Computed values

formula & symmetry & case & method & calculated smallest direct gap [eV] & experimental value \\
\hline
BiCuSeO & P4/nmm & -1% isotropic strain within the (110) plane & LDA & 0.348 & - \\
LiC & Immm & - & PBE+D3 & 3.500 & - \\
Al$_{2}$B$_{3}$N$_{5}$ & Cm & (001) in-plane biaxial strain of -4.5%, no out-of-plane cell relaxation & LAK & 3.752 & - \\
WSSe & - & sheet, +0.8% equibiaxial in-plane strain & GFN1-xTB (tight binding) & 1.972 & - \\
TlNaTiF6 & F-43m & - & PBEsol & 3.874 & - \\
ScInN$_{2}$ & R$\bar{3}$m & - & r2SCAN & 2.826 & - \\
HfO$_{2}$ & P$\bar{3}$m1 & - & LDA & 4.702 & HfO2 (monoclinic, P21/c): smallest direct gap 5.61 eV (powder, 300 K, diffuse reflectance) \\
PbFCl-type LaOCl & - & - & HSE06@PBE & 6.389 & - \\
Mg$_{4}$GeSiO$_{8}$ & P3m1 & +2.25% isotropic strain within the (10$\bar{1}$0) plane & PBE0@PBE & 6.322 & - \\
GeSnS$_{2}$Se$_{2}$ & - & sheet, uniaxial strain ε$_{xx}$ = +1.2%, x ∥ shortest lattice vector & HSEsol & 1.343 & - \\
Sr$_{2}$HfZrN$_{4}$ & C2/m & - & HSE06@PBE & 1.711 & - \\
CuPt-ordered GaAlAs$_{2}$ & R3m & - & SCAN & 1.208 & - \\
ZrSiC2 & R3m & - & HSE06@PBE & 1.851 & - \\
GaAl$_{2}$N$_{3}$ & Immm & - & mBJ & 4.150 & GaAl2N3 (alloy, P63mc): band gap 4.87 eV (film, optical transmittance and reflectance) \\
Se & P3$_{1}$21 & +0.75% isotropic strain within the (0001) plane & HSE06 & 1.255 & unstrained Se (P3221): smallest direct gap 1.95 eV (at an unstated temperature) \\
B-type Sc$_{2}$O$_{3}$ & C2/m & - & PBEsol & 3.799 & Sc2O3 (bixbyite, Ia-3): band gap 6.3 eV \\
SnGeSeS$_{3}$ & P1 & -1% axial strain in the [001] direction & r²SCANh & 2.810 & - \\
InAlP$_{2}$ & P$\bar{4}$m2 & - & revPBE+D3(BJ) & 1.866 & Al0.5In0.5P (alloy, F-43m): smallest direct gap 2.61 eV (film, 6e+17 carriers per cm³, p-type cladding layer in laser structure, photoreflectance) \\
LaYSc2O6 & Pm & at 3 GPa & revPBE & 3.626 & - \\
Mg2Pb & Fm-3m & - & HSE06 & 0.705 & - \\
HGaO$_{2}$ & Pmn2$_{1}$ & same cell size and shape as HAlO$_{2}$ & PBE0@PBE & 6.671 & HGaO2 (α, orthorhombic, Pnma): optical gap 5.27 eV (direct allowed, sol-gel film on quartz annealed at 300 C, UV-VIS absorption) \\
Ba3SrO4 & Pm-3m & - & HSE06@PBE & 3.626 & - \\
LiZn$_{3}$SbO$_{6}$ & R$\bar{3}$c & - & HSE06@PBE & 3.268 & - \\
HfGeO$_{4}$ & Cmmm & - & HSE06 & 3.380 & - \\